## Ag<sub>2</sub>(AsF<sub>6</sub>)F (space group Fd-3m)
r²SCAN+rVV10 results
average volume per atom: 13.4 Å³ per atom

## RbIr<sub>4</sub>GaAl<sub>2</sub>Si (space group P4/nmm)
DFT (r2SCAN) results
density ρ: 9.54 g/cm3
energy above the lowest-energy combination of other phases: 67 meV atom⁻¹
crystal binding energy relative to isolated atoms: 5.55 eV/atom
density of states at the Fermi level: 0.29 per eV per atom

## orthorhombic ruthenium sesquisilicide
the study of doping limits (r²SCAN, against HSE06's band edges) results
depth of the n-type pinning level below the bottom of the conduction band: 0.04 eV
p-type doping limit above the VBM: 0.11 eV

## Ca2Sb2O7 (space group P21)
hybrid DFT (HSE06) results
average volume per atom: 12.9 Å³ per atom
observed: Ca2Sb2O7 (Fd-3m): volume = 12.27 Å³/atom (diffraction)

## KBa2VO5 (space group I4/mcm), (111) surface
DFT (r2SCAN) results
remark: perhaps lowered by a distortion
surface energy σ: 0.61 J/m^2

## YZrRh<sub>2</sub> (space group Amm2)
DFT (r2SCAN) results
average volume per atom: 19.2 Å³ per atom

## Rb8Hg4AlVSi2Te16 (space group P-42m, #111), copper interstitial defect
r²SCAN+rVV10 results
E<sub>b</sub> of one added Cu atom: 0.19 eV
change in cell volume induced by one extra copper atom: 12.4 Å^3
change in total magnetic moment of the cell on adding one Cu atom: 1 Bohr magnetons

## (001)-oriented BaHfN<sub>2</sub> surface (space group P4/nmm)
DFT (r2SCAN) results
surface energy σ: 0.57 J/m^2

## (010)-oriented CaTi<sub>4</sub>SiN<sub>3</sub> surface (space group Cmcm)
RPBE results
RPBE adsorption energy of O: -1.30 eV

## Cs2ZnTe2 (space group Pccm)
r²SCAN+rVV10 results
net magnetization: 0.00 Bohr magnetons per atom

## Lu<sub>2</sub>Sc<sub>2</sub>GaAl<sub>3</sub>O<sub>12</sub> (space group P-1)
hybrid DFT (HSE06) results
net magnetization: 0.00 Bohr magnetons per atom

## Li<sub>2</sub>S<sub>2</sub>O<sub>7</sub> (space group Pnma)
DFT (r2SCAN) results
electronic contribution to the dielectric constant from r2SCAN: 2.30